[PBEsol] monoclinic Ba2CaUO6 (P21/c, No. 14), neutral missing U atom, 40-atom cell, chemical potentials of the pure elements: E_f = 21.34 eV
[PBEsol+DMFT] tetragonal MnGaGe (P4/nmm, No. 129), Ga-site In, 1-in-8 replacement: largest screened d-shell local moment in the paramagnetic phase = 2.668 μB, instantaneous d-shell moment (maximum over sites) = 3.068 μB
[r²SCAN] monoclinic Au2CuSn4 (C2/m, No. 12), neutral Cu on the Sn site (5-fold site), simulation box of 28 atoms: average outward displacement of the defect's nearest neighbors = -0.072 Å, displacement d_max of the most displaced host atom = 0.194 Å
[OFR2] A15 Nb3Si (Pm-3n): electronic DOS in a window of about ±0.4 eV centered on the Fermi energy = 1.067 states/eV per atom
[PBEsol] hexagonal MgScNi (P-62m, No. 189): formation energy = -0.25 eV atom⁻¹
[r²SCAN] (001)-oriented orthorhombic BaSe3 surface (Cmcm, No. 63), 5.8 Å thick: IP = 4.94 eV
[HSE06] (110)-oriented tetragonal Sr2AgGa surface (P4/mmm, No. 123), 5.4 Å thick: work function Φ = 2.58 eV
[HISS] orthorhombic Hf9BiSi5 (Amm2, No. 38), intermediate defect pair (remark: doubtful: it includes the strain energy of another functional's geometry): E_int of the pair (< 0 for attraction) = -0.243 eV
[r²SCAN] Y6Bi3TeSe2 (C2/m), (010) surface, 6.4 Å film: electronic DOS in a window of about ±0.2 eV centered on the Fermi energy = 0.393 states/eV per atom
[PBEsol] V5CoPt4 (P4/mmm), (110) surface, 3.8 Å film: electronic DOS in a window of about ±0.2 eV centered on the Fermi energy = 1.354 states/eV per atom
[GLLB-SC] tetragonal Tl2TeCl4Br2 (I4/m, No. 87): orientationally averaged effective hole mass (harmonic average) = 1.859 m₀
[optB88-vdW] (100)-oriented tetragonal ZrTaSi surface (P4/nmm, No. 129), 3.8 Å thick: work function Φ = 4.02 eV
[r²SCAN] tetragonal Ba2WMoO8 (I-4, No. 82), O-site Cl (next to 1 W), 1-in-16 replacement: theoretical widest gap in the density of states around E_F = 3.468 eV, theoretical E_gap (HOMO-LUMO) = 0.398 eV
[PET-MAD-S 1.6 (machine-learned potential)] rhombohedral Ag5PdAl9 (R3, No. 146): volume per atom = 17.4 A^3/atom
[r²SCAN] (11-20)-oriented rhombohedral Zn2In2O5 surface (R3m, No. 160), 5.2 Å thick: electron affinity χ = 4.40 eV
[HSE06] pyrite-type PdN2 (Pa-3, No. 205): theoretical widest gap in the density of states around E_F = 1.002 eV, theoretical E_gap (HOMO-LUMO) = 1.002 eV
[PBEsol] trigonal Rh2Pd (P-3m1, No. 164), Pd-site Zn, 1-in-9 replacement: ΔE_sub = -1.07 eV
[PBEsol] zincblende BeSe, Be-site Bi, 1-in-27 replacement (remark: doubtful): ΔE_sub = 4.72 eV
[HSE06@PBE] monoclinic SnGeSeTe (Pm, No. 6), two-dimensional structure, 1L (remark: doubtful): electron affinity χ = 3.23 eV
[HSE06] monoclinic BaSr2SnN (P2/m, No. 10), Ba-site Y, 1-in-6 replacement: electronic DOS in a window of about ±0.4 eV centered on the Fermi energy = 0.692 states/eV per atom
[r²SCAN] rhombohedral BaIr2PdGa4 (R-3m, No. 166): formation energy = -0.56 eV atom⁻¹
[LDA] monoclinic Ti5Nb3C4 (Cm, No. 8), neutral missing C atom (site 3 of 3), 24-atom cell, chemical potentials of the pure elements (remark: doubtful: it includes the strain energy of another functional's geometry): E_f = 2.95 eV
[HSE06+D3] monoclinic Hf4ZrS10 (C2/m, No. 12): theoretical E_g (direct) = 1.930 eV
[PBEsol] (11-20)-oriented rhombohedral CsRbHCl surface (R3m, No. 160), 6.8 Å thick: surface energy per unit area = 0.23 J/m²
[r²SCAN] (100)-oriented orthorhombic GaS surface (Pnnm, No. 58), 10.4 Å thick: theoretical E_g (direct) = 2.025 eV; vs measured: bulk GaS (P63/mmc): smallest direct gap = 2.92 eV (modulated reflectance at room temperature)
[HSE06] T′-La2CuO4 (I4/mmm), Nb substituting for La, 1 in 10: electronic DOS in a window of about ±0.4 eV centered on the Fermi energy = 0.072 states/eV per atom
[r²SCAN] Mn2Fe3Co4Ni3 (Cm), neutral Ni-on-Fe antisite (next to 5 Co, 6 Fe and 1 Ni), 36-atom cell: electronic DOS in a window of about ±0.4 eV centered on the Fermi energy = 0.785 states/eV per atom, spin polarisation near the Fermi level = -50.76 %, total spin moment m_s of the cell = 68.42 μB, maximum spin magnetic moment on a single atom = 3.150 μB
[PBEsol] orthorhombic Mg4La2PdPt (Amm2, No. 38): bulk modulus B = 62 GPa
[r²SCAN] monoclinic Sn2Ge3 (C2/m, No. 12): electronic DOS in a window of about ±0.4 eV centered on the Fermi energy = 0.079 states/eV per atom
[r²SCAN] monoclinic Fe4SeS5 (C2, No. 5): formation energy = -0.32 eV atom⁻¹
[rVV10] triclinic TiSn3S5Se3 (P1, No. 1), neutral missing Se atom (site 1 of 3), simulation box of 24 atoms: electronic DOS in a window of about ±0.4 eV centered on the Fermi energy = 0.200 states/eV per atom
[MACE-MPA-0+D3(BJ) (machine-learned potential)] hexagonal SiO2 (P6322, No. 182), Si-site Au, 1-in-12 replacement: ΔE_sub = 12.13 eV